When C-type Y$_2$O$_3$ is calculated with r2SCAN+U, the cell volume per atom is 15 Å3/atom. In the lab, it shows a volume of 14.87 Å³/atom (diffraction).
When SrNi2(AsO4)2 [R-3] is calculated with r2SCAN+U+rVV10, the cell volume per atom is 12 Å3/atom.
When Zr$_5$Ge$_4$ [P4$_1$2$_1$2, No. 92] is calculated with r²SCAN, the cell volume per atom is 19 Å3/atom.
When NbMo$_5$ [Cmmm, No. 65] is calculated with r²SCAN, the cell volume per atom is 16 Å3/atom.
When Sc$_5$Te$_8$ [C2/m, No. 12] is calculated with r2SCAN+rVV10, the cell volume per atom is 30 Å3/atom.
When MgPdIn4 [I4/mcm] is calculated with r²SCAN, the cell volume per atom is 22 Å3/atom.
We ran r²SCAN on K$_2$CoO$_2$ [P2$_1$/c, No. 14] and found that its cell volume per atom is 19 Å3/atom.
We ran r²SCAN on Mo$_5$As$_4$ [I4/m, No. 87] and found that its cell volume per atom is 17 Å3/atom.
We ran r²SCAN on La$_2$Ni$_3$Zn [R$\bar{3}$m, No. 166] and found that its cell volume per atom is 17 Å3/atom.
We ran r2SCAN+rVV10 on Ta$_2$PtSe$_7$ [C2/m, No. 12] and found that its cell volume per atom is 22 Å3/atom.
When Mg2Ni3O8 [C2/m] is calculated with r2SCAN+U, the cell volume per atom is 10 Å3/atom.
We ran r²SCAN on Th$_2$Cu [I4/mcm, No. 140] and found that its cell volume per atom is 25 Å3/atom. As measured, it has a volume of 26.00 Å³/atom (diffraction).
When Cu$_3$AsTe$_4$ [I$\bar{4}$2m, No. 121] is calculated with r²SCAN, the cell volume per atom is 26 Å3/atom.
We ran r²SCAN on Y3SnSe2 [C2/c] and found that its cell volume per atom is 26 Å3/atom.
When ZnWN$_2$ [P6$_3$/mmc, No. 194] is calculated with r²SCAN, the cell volume per atom is 10 Å3/atom.
We ran HSE on beta-LaSc3(BO3)4 [R32] and found that its cell volume per atom is 11 Å3/atom. As measured, LaSc3(BO3)4 (Cc) has a volume of 11.10 Å³/atom (diffraction).
We ran r²SCAN on Tl$_2$Cu$_2$SnS$_4$ [Ibam, No. 72] and found that its cell volume per atom is 23 Å3/atom. In experiments on Tl2Cu2SnS4 (Ibam), the volume is 22.58 Å³/atom (175 K, diffraction).
When Cu$_8$AgAl$_{27}$As$_{18}$Se$_{18}$ [P$\bar{4}$m2, No. 115] is calculated with r2SCANh, the cell volume per atom is 22 Å3/atom.
When InTe [I4/mmm, No. 139] is calculated with r2SCAN+rVV10, the cell volume per atom is 30 Å3/atom. In experiments on InTe (Fm-3m), the volume is 29.22 Å³/atom (diffraction).
When La$_3$Pd$_4$Ga$_7$ [C2/m, No. 12] is calculated with r2SCAN+rVV10, the cell volume per atom is 19 Å3/atom.
When Nb$_3$W$_2$Mo$_4$ [P$\bar{3}$m1, No. 164] is calculated with r²SCAN, the cell volume per atom is 16 Å3/atom.
When ZnGa$_2$Te$_4$ [I$\bar{4}$2m, No. 121] is calculated with r2SCAN+rVV10, the cell volume per atom is 30 Å3/atom.
We ran r2SCAN+rVV10 on Hf$_2$Ti$_3$Ge$_4$ [Pnma, No. 62] and found that its cell volume per atom is 17 Å3/atom.
When AgCuZnGeTe4 [I-4] is calculated with r2SCANh, the cell volume per atom is 29 Å3/atom.
We ran r²SCAN on Cu8Ge3 [C2/m] and found that its cell volume per atom is 13 Å3/atom.
We ran r2SCAN+U on SrV4O10 [P-1] and found that its cell volume per atom is 13 Å3/atom.
When YNiAl$_2$ [Cmcm, No. 63] is calculated with r²SCAN, the cell volume per atom is 18 Å3/atom.
We ran r2SCAN+rVV10 on Sc$_8$HfN$_6$ [R$\bar{3}$, No. 148] and found that its cell volume per atom is 14 Å3/atom.
We ran r2SCAN+rVV10 on Cr$_{16}$Ta$_{15}$NbO$_{88}$ [R3m, No. 160] and found that its cell volume per atom is 14 Å3/atom.
When Sm2Pd2In [P4/mbm] is calculated with r²SCAN, the cell volume per atom is 23 Å3/atom.
When InGaTe$_3$ [Cc, No. 9] is calculated with HSE, the cell volume per atom is 35 Å3/atom.
We ran r²SCAN on Zr$_3$InC [Cmcm, No. 63] and found that its cell volume per atom is 19 Å3/atom.